crystal  space group  case  lab value  functional  remark  result
GaInSeTe  R3m  -  -  HSE06@PBE  -  computed bandgap 0.20 eV
Na₂NiO₂  Immm  +2% uniaxial deformation along [100]  -  GGA-PBEsol  -  unit-cell edge length a 2.888 angstrom; b lattice parameter 4.560 angstrom; cell length c 9.338 angstrom; ρ 3.691 g/cm³; average nearest-neighbor distance 2.059 angstrom; minimum first-shell distance around Ni 1.886 angstrom
hcp Pd  P63/mmc  +2.25% shear strain between [1-100] and [0001]  -  MEAM (force field)  without LO-TO splitting  maximum zone-center phonon frequency (no LO-TO splitting) 192 1/cm
Ni₃PtSi₄  Pm  -1.5% uniaxial deformation along [010]  -  GGA-PBE  -  average volume per atom 13.0 Å³/atom
HSi₃  -  2D form, both in-plane lattice constants changed by +1%  -  HSE06 hybrid DFT  -  electron affinity 3.61 eV
Ag  R3̄m  -  Ag (Fm-3m): volume 17.05 Å³/atom (293 K, diffraction)  SCC-DFTB (tight binding)  -  average volume per atom 19.3 Å³/atom
O₂PbSeZr  P4/mmm  pressure: 5 GPa  -  GGA-PBEsol  -  ΔV/V -4.287 %
Ba₂LaNbO₆  C2/m  -  -  GGA-PBEsol  -  computed lowest direct bandgap 3.251 eV
HfZrN2  P4mm  +1% biaxial strain in the (001) plane  -  PET-MAD-S 1.6 (machine-learned potential)  -  strain energy E_s 3.927 meV per atom; half-trace of the in-plane stress tensor (compression negative) 5.148 GPa
AlAs₃In₂  I4̄m2  -  -  GGA-PBEsol  -  Debye temperature Θ_D from the average sound velocity 272.8 K
BaBi₂Mg₂  P3̄m1  -  volume 33.63 Å³/atom (diffraction)  PBE+D3(BJ)  -  average volume per atom 33.4 Å³/atom
Zn5S3Se2  R3m  -  -  PET-MAD-S 1.6+D3(BJ) (machine-learned potential)  -  formation energy per atom -0.97 eV/atom
AsB₂N  P4̄m2  -  -  r2SCAN meta-GGA  -  ρ 4.794 g/cm³; average nearest-neighbor distance 1.784 angstrom; unit-cell edge length a 2.991 angstrom; cell length c 4.279 angstrom; mean bond length between the N site and its 4 nearest neighbours 1.720 angstrom
SiSn  P6₃/mmc  -  -  SevenNet-l3i5 (machine-learned potential)  -  Debye temperature Θ_D from the average sound velocity 181.2 K
Fe₂Pt  R32  -  -  r2SCAN+rVV10  -  average DOS within approximately ±0.2 eV of the Fermi level 0.822 states/eV per atom; spin polarization around the Fermi energy -63.02 %; highest spin magnetic moment among all atomic sites 3.017 Bohr magnetons
wurtzite CdSe  -  (0001)-plane biaxial strain: +2.4%  unstrained CdSe (P63mc): band gap 1.7 eV (300 K)  HSE06 hybrid DFT  -  computed bandgap 1.06 eV